First-principles data

r²SCAN gives calcium metatantalate (CaTa2O6) (space group C2/m) a volume of 14 Å³ per atom. In the lab, CaTa2O6 (Pnma) shows a volume of 12.41 Å³/atom (diffraction).
GGA-PBEsol gives MnZnY2O6 (space group C2/m) a largest spin moment on one atom of 2.504 μB.
r²SCAN gives MnTiSc2Si2 (space group P-4m2) (remark: doubtful) a density of states within about 0.2 eV of the Fermi level of 0.565 states/eV per atom, a spin polarisation near the Fermi level of -21.39 % and a largest spin moment on one atom of 3.181 μB.
r²SCAN gives Cd substituting for Sb in Cu4InSb (space group F-43m) (1 in 4) a lattice constant a of 7.123 Å, a mean distance from the doped site to its 16 nearest neighbours of 2.951 Å and a change in volume per atom of -1.337 %.
HSE predicts that InFeTi2 (space group P4/mmm) has a density of states within about 0.2 eV of the Fermi level of 0.498 states/eV per atom and a mean Fermi velocity of 3.429 10⁵ m/s.
HSE gives Pd substituting for In in delafossite AgInO2 (space group R-3m) (1 in 7) a calculated widest gap near the Fermi level of 0.795 eV, a net spin moment of the cell of 1 μB and a largest spin moment on one atom of 0.586 μB. Measurements on undoped AgInO2 (α, delafossite, R-3m) find a band gap of 1.92 eV.
GGA-PBEsol gives a silicon substitutional on germanium in Hf4GeC2Bi (space group P-6m2) (on 1 of 4 sublattice sites) a density of states within about 0.4 eV of the Fermi level of 0.400 states/eV per atom.
PBEsol+SOC gives Eu2PBr (space group R-3m) a density of states within about 0.4 eV of the Fermi level of 2.554 states/eV per atom, a largest spin moment on one atom of 6.514 μB and a largest orbital moment on one atom, in size of 0.343 μB.
LDA predicts that a niobium substitutional on scandium (site 1 of 2) in SnInSc4C2 (space group P-6m2) (on 1 of 16 sublattice sites) has a density of states within about 0.4 eV of the Fermi level of 0.510 states/eV per atom.
SOGGA gives Au3In4Sn2 (space group P-3m1) a density of states within about 0.4 eV of the Fermi level of 0.370 states/eV per atom.
HSE predicts that a gallium substitutional on silicon (next to 3 Fe, 1 Si and 5 Ti) in Ti2FeSi2 (space group C2/m) (on 1 of 12 sublattice sites) (remark: doubtful: the average over energy may be far from the value at the Fermi level itself, and can even change the other way) has a density of states within about 0.4 eV of the Fermi level of 0.326 states/eV per atom.
HSE gives a neutral scandium-site vacancy in Zn2ZrSc (space group Fm-3m) (32-atom simulation cell, with respect to the elemental phases) (remark: doubtful: it includes the strain energy of another functional's geometry) a defect formation energy of 2.6 eV.
GGA-PBEsol predicts that cadmium metaniobate (CdNb2O6) (space group C2/m) has a transverse speed of sound in a polycrystal of 2.914 km/s and an elastic Debye temperature of 410.3 K.
vdW-DF3-opt2 gives the (100) facet of GaCsH4 (space group Pnma) (d_slab = 14.8 Å) an electron affinity of 1.7 eV.
TM gives the (010) facet of PtRuO4 (space group P2_1/c) (d_slab = 9.0 Å) a density of states within about 0.2 eV of the Fermi level of 0.665 states/eV per atom.
r2SCAN+SOC predicts that a neutral zirconium self-interstitial in CuZr2Hf (space group P4/mmm) (32-atom simulation cell, with respect to the elemental phases) (remark: doubtful: it includes the strain energy of another functional's geometry) has a defect formation energy of 3.6 eV.